DFT results

Within PET-OMat-S (machine-learned potential), SiGe11 in P3m1 (+1.5% uniaxial strain along [11-20]) is found to have an atomic volume of 23.8 Å³ per atom. Ag2ZnPbS4 in I-42m was studied in DFT-r2SCAN, where its D_calc equals 5.415 g/cm3, its mean nearest-neighbour distance equals 2.420 Å, its unit-cell edge length a equals 5.593 Å, its c-axis lattice parameter equals 12.09 Å and its average distance from the Pb site to its 4 nearest neighbors equals 2.553 Å. Hf2Mo2CN in Cmmm was studied in DFT-PBE, where its calculated band gap equals 0.00 eV. Within HSEsol, Sc2HfGeO7 in Cmc21 (lattice fixed to that of Sc2TiGeO7) is found to have a calculated lowest direct bandgap of 4.714 eV. MnZnTiO4 in Imma (uniaxially strained by -0.75% along [001]) was studied in DFT-PBE, where its unit-cell edge length a equals 6.013 Å, its lattice constant b equals 6.036 Å, its c-axis lattice parameter equals 8.753 Å, its D_calc equals 4.854 g/cm3, its mean nearest-neighbour distance equals 2.010 Å and its shortest bond length from O to its first coordination sphere equals 1.984 Å. Within DFT-HSE06, SiSn in P63mc is found to have a calculated lowest direct bandgap of 0.762 eV. RuCo3 in R-3m ((0001) biaxial strain, ε = -2%) was studied in DFT-PBEsol, where its unit-cell edge length a equals 2.484 Å, its c-axis lattice parameter equals 24.50 Å, its D_calc equals 10.57 g/cm3, its mean nearest-neighbour distance equals 2.447 Å, its shortest bond length from Co to its first coordination sphere equals 2.435 Å and its maximum first-shell Co–neighbour separation r_max equals 2.555 Å. Within SevenNet-0+D3(BJ) (machine-learned potential), CsBaI3 in Pm-3m is found to have an isotropic shear modulus μ (Hill approximation) of 7.86 GPa, an E_VRH of 21.61 GPa, a second-order elastic constant C11 of 53.98 GPa, a second-order elastic constant C12 of 16.11 GPa, a second-order elastic constant C44 of 3.95 GPa and a Hill-averaged Poisson ratio of 0.375. Mg3Ni20P6 in Fm-3m was studied in DFT-PBE, where its unit-cell edge length a equals 11.09 Å. Experiment gives it a = 11.113 Å (C6Cr23 type). Sr2PdAu3Ge4 in I212121 was studied in PET-OMat-S (machine-learned potential), where its isotropic shear modulus μ (Hill approximation) equals 22.30 GPa, its E_VRH equals 60.22 GPa, its ω_max(Γ) of the simulation cell equals 195.4 cm^-1, its configurational energy (C222 ordering taken as zero) equals -0.049 meV/atom, its Hill-averaged Poisson ratio equals 0.350 and its longitudinal wave velocity of the polycrystalline aggregate equals 3.299 km s⁻¹. BaSrNiAsO6 in F-43m was studied in LAK, where its calculated band gap equals 0.00 eV. Ga2PAs in F-43m was studied in DFT (LDA), where its atomic volume equals 20.8 Å³ per atom. CdHgTe2 in P-4m2 was studied in DFT-PBE, where its lowest optical-branch frequency at the BZ center (negative for an imaginary mode) equals 20.72 cm^-1. MgZnSeTe in Pmm2 ((001) biaxial strain, ε = +1%) was studied in DFT-PBEsol, where its maximum first-shell Se–neighbour separation r_max equals 2.583 Å and its lattice strain perpendicular to the (001) planes equals -1.270 %. CuSn2 in I4/mmm was studied in PBE+D3(BJ), where its lowest optical-branch frequency at the BZ center (negative for an imaginary mode) equals 38.44 cm^-1. SnSiO4 in Cmmm (under 4 GPa pressure) was studied in DFT-PBE, where its maximum first-shell Sn–neighbour separation r_max equals 2.085 Å and its ΔV/V0 equals -1.736 %. NaCl-type MoN was studied in DFT-PBEsol, where its DOS within ~0.2 eV of EF equals 0.801 states/eV per atom and its Fermi velocity averaged over the Fermi surface equals 6.381 10⁵ m/s. Within DFT-PBE, SnGeO4 in Cmmm ((010) biaxial strain, ε = +3%) is found to have a unit-cell edge length a of 6.723 Å, a lattice constant b of 6.604 Å, a c-axis lattice parameter of 3.179 Å, a D_calc of 6.008 g/cm3, a mean nearest-neighbour distance of 2.002 Å and a shortest bond length from O to its first coordination sphere of 1.975 Å. Within DFT-PBE, L10 FePt in P4/mmm (-0.8% biaxial strain in the (001) plane) is found to have an atomic volume of 13.9 Å³ per atom. As measured, unstrained FePt (P4/mmm) has a volume of 13.70 Å³/atom (diffraction). Within DFT-PBE, NaAgO in I4/mmm (uniaxially strained by -2% along [001]) is found to have a ⟨ε⊥⟩ of 0.382 %. Within WC, a sheet of TaNbTe2Se2 is found to have a calculated band gap of 0.00 eV. Within MACE-MPA-0 (machine-learned potential), Mg3CdZn2O6 in Cm is found to have an isotropic shear modulus μ (Hill approximation) of 37.23 GPa and an E_VRH of 100.6 GPa. Within WC, LaYCo4P4 in C2/m (NSP calculation) is found to have a DOS within ~0.2 eV of EF of 1.216 states/eV per atom. Ga4Al3SbAs6 in R3m (under 1.5 GPa pressure) was studied in CHGNet 0.3.0+D3(BJ) (machine-learned potential), where its atomic volume equals 22.7 Å³ per atom. Within SCAN, K3BaSe2Br in P4/mmm (remark: doubtful: it includes the strain energy of another functional's geometry) is found to have an E_f of -1.68 eV/atom. GaAl2N3 in C222 (at 5 GPa) was studied in LAK, where its hole effective mass (harmonic mean over directions) equals 0.682 m0. Within PET-OMAD-S (machine-learned potential), ZnAl2 in P-3m1 (ε_biax = -3% in the (0001) plane, all other strains zero) is found to have a lowest optical-branch frequency at the BZ center (negative for an imaginary mode) of 111.4 cm^-1. Heusler MnNi2Sn in Fm-3m was studied in DFT-PBEsol, where its atomic volume equals 13.3 Å³ per atom. In experiments on it, the volume is 13.85 Å³/atom (diffraction). Within PET-OMAD-S (machine-learned potential), GaAlP2 in R3m is found to have an isotropic shear modulus μ (Hill approximation) of 39.46 GPa, an E_VRH of 100.6 GPa, a second-order elastic constant C11 of 132.9 GPa, a second-order elastic constant C12 of 49.10 GPa, a second-order elastic constant C13 of 36.20 GPa and a second-order elastic constant C33 of 161.2 GPa. In3Al3N5P in P3m1 ((0001) biaxial strain, ε = +0.75%) was studied in DFT-r2SCAN, where its lattice strain perpendicular to the (0001) planes equals -0.457 %. CaRuO2Se in P4/mmm (under 15 GPa pressure) was studied in DFT-HSE06, where its calculated band gap equals 0.00 eV. Within DFT-PBE, B2 RuAl (uniaxial [001] strain of +1.6%, laterally clamped) (remark: without LO-TO splitting) is found to have a highest phonon wavenumber at q = 0 (without LO–TO splitting) of 301 cm^-1.